Calculated properties

B4N3P in No. 25 by vdW-DF-cx → theoretical band-gap energy 1.1 eV
ordered Hf0.25Ti0.75O2 in No. 21 by PBEsol → theoretical band-gap energy 2.3 eV
YBiV2O8 in No. 119, +1.5% isotropic strain within the (110) plane by PBEsol → relative change in the (110) interplanar spacing -2.135 %
LiCoF4 in No. 14, +2% strain along the [100] axis, no transverse cell relaxation by PBE (remark: not the ground state) → mean NN distance 1.933 Å, shortest Li nearest-neighbour distance 2.040 Å, distance from lithium to the furthest atom in its first coordination sphere 2.118 Å
LiAuF6 in No. 148, -0.8% isotropic strain within the (0001) plane by LDA (remark: without LO-TO splitting) → maximum zone-center phonon frequency (no LO-TO splitting) 629 cm⁻¹
B2 PdAl in Pm-3m by PBEsol → vL (polycrystal) 5.596 km s⁻¹, polycrystalline transverse sound velocity 2.669 km s⁻¹, θD from the mean sound velocity 369.6 K
Co2NiSi6 in No. 164, under an applied pressure of 8 GPa by r2SCAN → unit cell dimension a 3.711 Å, lattice parameter c 9.142 Å, mass per unit volume 5.254 g/cm³, mean NN distance 2.256 Å, shortest Si nearest-neighbour distance 2.238 Å, distance from silicon to the furthest atom in its first coordination sphere 2.631 Å
ordered InTe0.375Se0.375S0.25 in No. 156, -2.4% uniaxial deformation along [1-100] by optB88-vdW (remark: doubtful: the gap is so narrow that the bands may be crossed or inverted) → theoretical min. direct gap 0.117 eV
BaSrMnSnO6 in P3m1 by HSE06 → net magnetic moment μ 0.3 Bohr magnetons per atom
ordered Sn0.5Si0.5O2 in No. 166 by r2SCAN (remark: doubtful) → hole effective mass mh* harmonically averaged over directions 3.721 m_e
ZrCd3 in No. 221 by PET-MAD-S 1.6 (machine-learned potential) → cell volume per atom 21 Å3/atom; vs observed: ZrCd3 (P4/mmm): volume 20.99 Å³/atom (diffraction)
rock-salt ZnO, +0.8% isotropic strain within the (001) plane by GLLB-SC → conduction-band effective mass 0.22 m_e; vs observed: unstrained ZnO (phase not stated): electron mass 0.24 m_e (single crystal, bare mass, above LO phonon frequency, Faraday effect)
PbSnSTe in R3m, -1.5% biaxial strain in the (0001) plane, other dimensions held by PBEsol → elastic strain energy 4.887 meV atom⁻¹, average in-plane normal stress (+ tensile, − compressive) -1.877 GPa
ordered Sn0.5Ge0.25Si0.25O2 in No. 82 by PBEsol (remark: doubtful) → hole effective mass mh* harmonically averaged over directions 8.770 m_e
Pb2CdI6 in No. 156 by HSE06@PBE → theoretical min. direct gap 2.777 eV
hcp Mg by PBEsol → cell volume per atom 22 Å3/atom; vs observed: volume 23.79 Å³/atom (diffraction)
Au2In2SnSb in No. 115 by MACE-MPA-0 (machine-learned potential) → lowest zone-center optical phonon frequency (negative if imaginary) 37.93 cm⁻¹
GaN in P63/mmc by optB88-vdW → theoretical min. direct gap 1.661 eV; vs observed: GaN (P63mc): band gap 3.45 eV (298 K, direct)
CuSn2ZnO4 in P4mm, at 2 GPa by PBE+D3(BJ) → cell volume per atom 14 Å3/atom
SnO, sheet, uniaxially strained in-plane by +2.4%, normal to a shortest lattice vector by PBEsol → elastic strain energy -0.363 meV atom⁻¹, 2D uniaxial stress σ (positive in tension) -0.088 N/m
LiGaAsCl in No. 24 by MACE-MPA-0 (machine-learned potential) → cell volume per atom 23 Å3/atom
ordered In0.5Ga0.5N in No. 156, +2% isotropic strain within the (0001) plane by PBE → unit cell dimension a 3.466 Å, lattice parameter c 5.500 Å, mass per unit volume 6.168 g/cm³, mean NN distance 2.032 Å, shortest N nearest-neighbour distance 1.951 Å, distance from nitrogen to the furthest atom in its first coordination sphere 2.204 Å
Na3Cl2I in No. 164 by PBEsol → hole effective mass mh* harmonically averaged over directions 0.759 m_e
Mg2HgSeTe2 in No. 119, using the Cd2HgSeTe2 cell parameters by PET-OMAD-S (machine-learned potential) → elastic stiffness coefficient c44 15.69 GPa, Poisson's ratio (Voigt–Reuss–Hill average) 0.354, vL (polycrystal) 3.138 km s⁻¹, polycrystalline transverse sound velocity 1.490 km s⁻¹, θD from the mean sound velocity 156.8 K